Calculated properties

Task: estimate the HSE result for tetragonal Mg1 O2 Zn1 (space group #141).
Answer: calculated direct gap Eg^dir 4.97 eV
In the lab, Mg1 O2 Zn1 (alloy, P63mc) shows a band gap of 4.5 eV (film).

Task: estimate the HSE result for orthorhombic Co1 Rb3 Se3 (space group #64).
Answer: calculated direct gap Eg^dir 1.42 eV and calculated band gap including spin-orbit coupling 1.40 eV

Task: estimate the HSE result for rhombohedral O32 Ti13 Zn6 (space group #146).
Answer: calculated direct gap Eg^dir 4.90 eV, mass density 4.29 g/cm^3 and E_hull (compound itself excluded from the hull) 34 meV/atom

Task: estimate the HSE result for rhombohedral Dy1 K1 O2 (space group #166) (remark: 4f levels left out).
Answer: calculated direct gap Eg^dir 5.60 eV

Q: What does r2SCAN+rVV10 give for orthorhombic F8 Ni1 Ti1 (space group #35) (without spin polarization)?
A: The calculated direct gap Eg^dir is 1.53 eV.

Q: What does r2SCANh give for orthorhombic Ca1 Mn2 O4 (space group #70)?
A: The calculated direct gap Eg^dir is 3.05 eV, the mass density is 4.35 g/cm^3 and the E_hull (compound itself excluded from the hull) is 47 meV/atom.
In the lab, Ca1 Mn2 O4 (marokite, Pbcm) shows a density of 4.64 g/cm³ (measured specific gravity).

Q: What does r2SCAN+U give for monoclinic F4 H8 Ni9 O12 Zn1 (space group #10)?
A: The calculated direct gap Eg^dir is 3.17 eV.

Q: What does HSE give for CaCd2Si2I6F8 (space group P-3)?
A: The calculated direct gap Eg^dir is 3.93 eV and the calculated band gap including spin-orbit coupling is 3.53 eV.

Task: estimate the HSE result for rhombohedral In1 S1 Si4 (space group #166).
Answer: calculated direct gap Eg^dir 2.01 eV and calculated band gap including spin-orbit coupling 1.43 eV

Task: estimate the HSE result for orthorhombic H1 Mg1 P1 (space group #62).
Answer: calculated direct gap Eg^dir 3.14 eV and mass density 1.65 g/cm^3

Q: What does HSE give for Ca2GeSiN4 (space group I-4)?
A: The calculated direct gap Eg^dir is 5.05 eV.

Task: estimate the HSE result for tetragonal As10 Cs10 Mg7 Zn3 (space group #115).
Answer: calculated direct gap Eg^dir 1.20 eV and calculated band gap including spin-orbit coupling 1.09 eV

Task: estimate the HSE result for triclinic F7 Sb1 Tl2 (space group #2).
Answer: calculated direct gap Eg^dir 4.58 eV

Q: What does HSE give for α-Al2S3 (space group P61) (no spin)?
A: The calculated direct gap Eg^dir is 3.99 eV and the mass density is 2.26 g/cm^3.
As measured, Al2S3 (P61) has a band gap of 4.1 eV and a density of 2.37 g/cm³.

Q: What does HSE give for trigonal Al4 N5 Ta1 (space group #156)?
A: The calculated direct gap Eg^dir is 0.82 eV and the calculated band gap including spin-orbit coupling is 0.81 eV.

Q: What does HSE give for rhombohedral Ag1 O3 Ta1 (space group #167)?
A: The calculated direct gap Eg^dir is 3.51 eV and the calculated band gap including spin-orbit coupling is 3.37 eV.